DFT results

Task: estimate the r2SCAN result for the (201) surface of PdSnSe (P213).
Answer: surface energy 0.84 J/m^2

Q: What does r2SCAN+rVV10 give for La4ZnTe3 (No. 221)?
A: The heat of formation is -1.43 eV atom⁻¹.

Task: estimate the r2SCAN result for a (131) slab of Li6Sr5 (No. 65).
Answer: WF 2.83 eV

Q: What does r2SCAN give for the (011) surface of Sm2Ir2Cu (Immm)?
A: The surface energy is 1.42 J/m^2.

Task: estimate the r2SCAN result for La2O (No. 123).
Answer: r2SCAN square-wire resistivity ρ (w = 8 nm, T = 300 K, any SOC correction included) 61.7 μΩ cm, electron Drude lifetime τD at T = 300 K from r2SCAN, with spin–orbit correction if any 3.0 fs, electrical resistivity due to phonon scattering at 77 K in the Ziman approximation, using r2SCAN with any correction for spin-orbit interaction 11.61 μΩ cm, plasma frequency (r2SCAN, with any SOC correction) 5.31 eV, temperature coefficient of the phonon-limited resistivity at 300 K (r2SCAN, with any spin-orbit correction) 0.350 % per K and maximum-to-minimum directional resistivity ratio from r2SCAN with any spin-orbit coupling correction 1.14

Task: estimate the r2SCAN result for CaSO4 (No. 180).
Answer: clamped-ion dielectric permittivity ε(∞) 2.34, lowest zone-centre optical mode frequency 42 cm-1, highest phonon frequency at Γ with the non-analytical term correction 1240 cm-1 and average polar-mode frequency ⟨ω⟩ 233 cm-1
In the lab, CaSO4 (anhydrite, Cmcm) shows an electronic permittivity of 2.5 (polycrystal, optical frequencies).

Q: What does r2SCAN give for Ta3SiN (No. 63)?
A: The ρ_calc is 14.01 g/cm³, the decomposition energy ΔEd (compound minus competing phases) is 84 meV atom⁻¹, the energy of cohesion is 7.46 eV atom⁻¹ and the N(EF) is 0.33 per eV per atom.

Task: estimate the Meep, on r2SCAN result for Hf2PtCu (No. 225).
Answer: extinction ratio of the wire-grid polariser at a wavelength of 248 nm 36.5 dB and wire grid polarizer transmission (248 nm) 43 %

Q: What does r2SCAN, with independent particles give for ZrTi2N2 (No. 164)?
A: The k_film(365 nm) is 2.67 and the real part of the film's complex refractive index at 365 nm is 1.69.

Task: estimate the r2SCAN, from the optical spectrum result for Pd9Te4 (No. 14).
Answer: free-carrier plasma energy 1.57 eV

Task: estimate the isotropic Eliashberg theory in PBEsol result for Sc3GaN2 (P63/mmc).
Answer: superconducting transition temperature from isotropic Eliashberg theory 2.4 K

Task: estimate the r2SCAN, from the Fermi surface result for Sc2RuCu (No. 123).
Answer: average plasma frequency 5.16 eV

Task: estimate the r2SCAN result for a (40-1) slab of Pd8Ge2Si (No. 12).
Answer: surface energy 1.39 J/m^2

Task: estimate the r2SCAN+rVV10, from the optical spectrum result for Sr6Nb7O21 (No. 148).
Answer: free-carrier plasma energy 3.81 eV

Q: What does r2SCAN give for Cu2HgGeSeS3 (No. 8)?
A: The magnetic moment is 0.00 μ_B/atom.

Task: estimate the fully quasi-harmonic phonons in HSE06 (with r2SCAN's k-mesh correction) result for ZnGaAlTe4 (No. 82).
Answer: αV/3 (300 K, full QHA, HSE06) 9.6 ppm/°C

Task: estimate the r2SCAN result for MgGeTeO6 (P312) (temperature: 300).
Answer: κL along the highest-κ direction at 300 K (r2SCAN, BTE) 16.10 W/(m K), direction-averaged phonon thermal conductivity of the isotopically pure crystal at 300 K from the Boltzmann transport equation with r2SCAN 13.48 W/(m K), relative weight of four-phonon processes in the scattering of heat-conducting phonons at 300 K (r2SCAN Boltzmann transport) 4.1 %, κ-weighted median phonon MFP (r2SCAN, BTE, 300 K) 42.6 nm, lattice thermal conductivity along the a axis at 300 K from the Boltzmann transport equation with r2SCAN 16.10 W/(m K) and phonon thermal conductivity along b at 300 K from r²SCAN Boltzmann transport calculations 16.10 W/(m K)

Q: What does HSE06 give for Gd6MnPo2 (No. 189)?
A: The theoretical band-gap energy is 0.00 eV.

Task: estimate the HSE06 result for Mg2InSbN4 (No. 31).
Answer: theoretical band-gap energy 2.28 eV

Task: estimate the a Pourbaix diagram (r2SCAN, with tabulated energies of ions and oxides) result for Ca4Cd3Pb (I4/mmm) (pH: 7).
Answer: ΔG_pbx (pH 7, 1.23 V) 4.71 eV atom⁻¹, fraction of non-O, non-H atoms dissolved or released as gas at pH 7 and 1.23 V 88 % and Pilling–Bedworth ratio for the O-containing solids formed at pH 7 and 1.23 V 0.2

Task: estimate the HSE06 result for CaGeTe2 (No. 123).
Answer: theoretical band-gap energy 1.07 eV

Task: estimate the r2SCAN result for ScIn2Se4 (No. 166).
Answer: spread of the SC gap Δ(k) over the FS (r2SCAN, incl. any SOC correction) 52 %, intrinsic London penetration depth from r²SCAN, with any correction for spin-orbit coupling 136 nm, ξ0 (clean limit, r2SCAN + any SOC correction) 24 nm, electron–phonon coupling constant times mean square phonon energy (r2SCAN, including any spin–orbit correction) 121 meV² and Allen-Dynes logarithmic average frequency ωln (r2SCAN, any SOC correction included) 6.5 meV

Q: What does r2SCAN+rVV10 give for Rb6AlSb3 (No. 11)?
A: The heat of formation is -0.57 eV atom⁻¹.

Task: estimate the r2SCAN result for a (310) slab of Mg3NF3 (No. 221).
Answer: surface energy 1.25 J/m^2